Crystal & Space group & System & Functional & Remark & Highest zone-center phonon [cm⁻¹] & measured \\
\hline
AlInO$_3$ & R32 & - & SevenNet-l3i5+D3(BJ) (machine-learned potential) & without LO-TO splitting & 688 & - \\
Ca$_2$GeO$_4$ & Pbam & - & GGA-PBE & without LO-TO splitting & 636 & - \\
Cd$_6$S$_3$SeTe$_2$ & P3m1 & - & PET-OMat-S (machine-learned potential) & without LO-TO splitting & 269 & - \\
rock-salt ClNa & Fm-3m & - & GGA-PBE & doubtful; without LO-TO splitting & 162 & ClNa (Fm-3m): highest zone-centre phonon 164 cm⁻¹ (film, far-infrared transmission) \\
SnSe & - & sheet & DFT-LDA & without LO-TO splitting & 160 & - \\
BaO$_6$Sc$_2$Zr & R32 & - & rigid-ion Morse (force field) & without LO-TO splitting & 851 & - \\
HfSSe & P3m1 & applied [1-100]–[11-20] shear of +1.5% & DFT-LDA & without LO-TO splitting & 311 & - \\
zinc-blende AlP & F-43m & - & DFT-LDA & without LO-TO splitting & 444 & zone-centre TO phonon 13.2 THz \\
Ir$_2$O$_8$RuTa & Cmm2 & - & CHGNet 0.3.0 (machine-learned potential) & without LO-TO splitting & 673 & - \\
AlCo$_6$Ti & P4/mmm & - & MACE-MPA-0 (machine-learned potential) & without LO-TO splitting & 322 & - \\
rock-salt AgCl & - & (111)-plane biaxial strain: -1% & GGA-PBE & without LO-TO splitting & 100 & unstrained AgCl (Fm-3m): highest zone-centre phonon 105 cm⁻¹ (290 K, far-infrared reflection) \\
InB2AlP4 & Amm2 & +2% uniaxial strain along [001] & r2SCAN meta-GGA & without LO-TO splitting & 660 & - \\
Cs$_2$GeI$_6$ & Fm-3m & uniaxial [110] strain of -3.6% & GGA-PBEsol & without LO-TO splitting & 167 & - \\
ZrO2 & P42/nmc & at 1.5 GPa & GGA-PBEsol & without LO-TO splitting & 648 & ZrO2 (tetragonal, P42/nmc) at ambient pressure: highest zone-centre phonon 648 cm⁻¹ (powder, Raman spectroscopy) \\
Ti$_{2}$N$_{2}$ClBr & Pmm2, orthorhombic & biaxially strained by +1.5% in the (001) plane, cell otherwise fixed & DFT-LDA & without LO-TO splitting & 639 & - \\
Al$_2$As$_2$GaP & I-4m2 & - & PBE+D3 & without LO-TO splitting & 416 & - \\
KNbS$_3$ & R3m & - & GGA-PBE & without LO-TO splitting & 385 & - \\
ordered PdGe$_{0.25}$Si$_{0.75}$ & R3 & - & PET-OMat-S (machine-learned potential) & without LO-TO splitting & 256 & - \\
Al3InAs4 & P-43m & - & GFN1-xTB (tight binding) & without LO-TO splitting & 355 & - \\
ordered In$_{0.5}$Al$_{0.5}$P$_{0.5}$As$_{0.5}$ & P3m1 & uniaxial [11-20] strain of +3% & GGA-PBE & without LO-TO splitting & 361 & - \\
ZrGeSi4N8 & F-43m & - & GGA-PBEsol & without LO-TO splitting & 1020 & - \\
ordered Cs$_{0.5}$Li$_{0.5}$Ta$_{0.5}$Nb$_{0.5}$O$_3$ & R3m & - & SevenNet-l3i5+D3(BJ) (machine-learned potential) & without LO-TO splitting & 865 & - \\
C$_7$GeSi$_6$ & R3m & - & PET-OMat-S (machine-learned potential) & without LO-TO splitting & 907 & - \\
CdZnSSe & Pmm2 & +2.25% biaxial strain in the (100) plane, other dimensions held & MACE-MPA-0 (machine-learned potential) & without LO-TO splitting & 235 & - \\
ordered InP$_{0.25}$As$_{0.75}$ & P-43m & +1.6% [111] uniaxial strain, lateral dimensions fixed & PET-OMAD-S (machine-learned potential) & without LO-TO splitting & 289 & - \\
BaO$_3$Se & P2$_1$/m & - & GGA-PBEsol & without LO-TO splitting & 781 & - \\
NiAg & R-3m & +1.5% uniaxial strain along [0001], other dimensions held & GGA-PBEsol & without LO-TO splitting & 234 & - \\
ordered AlSe$_{0.5}$S$_{0.5}$ & Pmn2$_1$ & - & GGA-PBE & without LO-TO splitting & 457 & - \\
C$_2$MoV & R-3m & - & PET-OMat-S (machine-learned potential) & without LO-TO splitting & 673 & - \\
half-Heusler BiPdY & - & - & SCAN & without LO-TO splitting & 164 & - \\
MgPb$_2$SSe$_2$ & Immm & - & MACE-MPA-0 (machine-learned potential) & without LO-TO splitting & 217 & - \\
Ba2H3NSe6 & P-62m & - & GGA-PBE & without LO-TO splitting & 2265 & - \\